{"formula": "CeCl₂F₆", "sg": "No. 12", "xc": "r2SCAN+rVV10", "enthalpy of formation [eV atom⁻¹]": -2.3}
{"formula": "Pb3GeTe4", "sg": "R3m", "xc": "r2SCAN+rVV10", "enthalpy of formation [eV atom⁻¹]": -0.4}
{"formula": "CsSnSb", "sg": "No. 62", "xc": "r2SCAN+rVV10", "enthalpy of formation [eV atom⁻¹]": -0.4}
{"formula": "Th₂Si(P₂O₇)₃", "sg": "No. 2", "xc": "r2SCAN meta-GGA", "enthalpy of formation [eV atom⁻¹]": -2.8}
{"formula": "LiAgBr₂", "sg": "No. 166", "xc": "r2SCAN meta-GGA", "enthalpy of formation [eV atom⁻¹]": -1.1}
{"formula": "tetragonal CsN₃", "sg": "No. 140", "lab value": "formation enthalpy = -2.4 kcal/mol (298 K)", "xc": "r2SCAN meta-GGA", "enthalpy of formation [eV atom⁻¹]": -0.2}
{"formula": "Sr₃Ag₂O₆", "sg": "No. 47", "xc": "r2SCAN meta-GGA", "enthalpy of formation [eV atom⁻¹]": -1.8}
{"formula": "Li₂MgSn", "sg": "No. 216", "xc": "r2SCAN+rVV10", "enthalpy of formation [eV atom⁻¹]": -0.4}
{"formula": "MgPt2Zn", "sg": "P4/mmm", "xc": "r2SCAN meta-GGA", "enthalpy of formation [eV atom⁻¹]": -0.8}
{"formula": "β1-Cu3Al", "sg": "Fm-3m", "lab value": "Cu3Al (phase not stated): formation enthalpy = -16.8 kcal/mol (298 K)", "xc": "r2SCAN meta-GGA", "enthalpy of formation [eV atom⁻¹]": -0.2}
{"formula": "UMoB2", "sg": "Pnma", "xc": "r2SCAN meta-GGA", "enthalpy of formation [eV atom⁻¹]": -0.4}
{"formula": "orthorhombic antiperovskite Sr₃SiO", "xc": "HSE06 hybrid DFT", "enthalpy of formation [eV atom⁻¹]": -1.4}
{"formula": "NbO₂F", "sg": "No. 123", "xc": "r2SCAN+rVV10", "enthalpy of formation [eV atom⁻¹]": -3.0}
{"formula": "Zr₃NiIr₂Bi₃", "sg": "No. 44", "xc": "r2SCAN meta-GGA", "enthalpy of formation [eV atom⁻¹]": -0.6}
{"formula": "SrSn", "sg": "No. 63", "xc": "r2SCAN meta-GGA", "enthalpy of formation [eV atom⁻¹]": -0.8}
{"formula": "Ca₇TlIn₂N₂", "sg": "No. 65", "xc": "r2SCAN+rVV10", "enthalpy of formation [eV atom⁻¹]": -0.8}
{"formula": "Ag₂Se", "sg": "No. 166", "lab value": "Ag2Se (P212121): formation enthalpy = -43 kJ/mol (298 K, thermochemical tables)", "xc": "r2SCAN+rVV10", "enthalpy of formation [eV atom⁻¹]": 0.1}
{"formula": "LaIr₂In₆Ga₃", "sg": "No. 191", "xc": "DFT (PBEsol)", "enthalpy of formation [eV atom⁻¹]": -0.3}
{"formula": "Na₂HgO₂", "sg": "No. 139", "xc": "r2SCAN+rVV10", "enthalpy of formation [eV atom⁻¹]": -1.2}
{"formula": "Li4Ti11B6O12", "sg": "P-62m", "xc": "r2SCAN meta-GGA", "enthalpy of formation [eV atom⁻¹]": -2.4}
{"formula": "Ag₂Al", "sg": "No. 63", "xc": "r2SCAN meta-GGA", "enthalpy of formation [eV atom⁻¹]": -0.1}
{"formula": "DyPt₂Ga₂", "sg": "No. 129", "xc": "r2SCAN meta-GGA", "enthalpy of formation [eV atom⁻¹]": -1.0}
{"formula": "Ta2CAs", "sg": "P63/mmc", "xc": "r2SCAN meta-GGA", "enthalpy of formation [eV atom⁻¹]": -0.7}
{"formula": "Li₃AuN₄", "sg": "No. 166", "xc": "r2SCAN meta-GGA", "enthalpy of formation [eV atom⁻¹]": -0.3}
{"formula": "LiPd₂Al", "sg": "No. 123", "xc": "r2SCAN meta-GGA", "enthalpy of formation [eV atom⁻¹]": -0.8}
{"formula": "Ge₂Sb₂Te₅", "sg": "No. 156", "lab value": "Ge2Sb2Te5 (layered tetradymite-like, P-3m1): formation enthalpy = -96.16 kJ/mol (298 K, silver-saturated, extrapolated from 455-505 K, EMF of galvanic cells)", "xc": "r2SCAN+D4", "enthalpy of formation [eV atom⁻¹]": -0.1}
{"formula": "YH₂Br", "sg": "No. 166", "xc": "r2SCAN+rVV10", "enthalpy of formation [eV atom⁻¹]": -1.3}
{"formula": "Cs₂P₃", "sg": "No. 69", "xc": "r2SCAN meta-GGA", "enthalpy of formation [eV atom⁻¹]": -0.6}
{"formula": "ordered Cd₀.₅Zn₀.₅V₂O₆", "sg": "No. 2", "xc": "r2SCAN meta-GGA", "enthalpy of formation [eV atom⁻¹]": -2.3}
{"formula": "RbLiTlAsO₄", "sg": "No. 36", "xc": "r2SCAN+rVV10", "enthalpy of formation [eV atom⁻¹]": -1.7}
{"formula": "NaBa2RuH5", "sg": "I4mm", "xc": "r2SCAN meta-GGA", "enthalpy of formation [eV atom⁻¹]": -0.5}
{"formula": "Ti₃Tc₂Ag₇", "sg": "No. 123", "xc": "DFT (PBEsol)", "enthalpy of formation [eV atom⁻¹]": -0.2}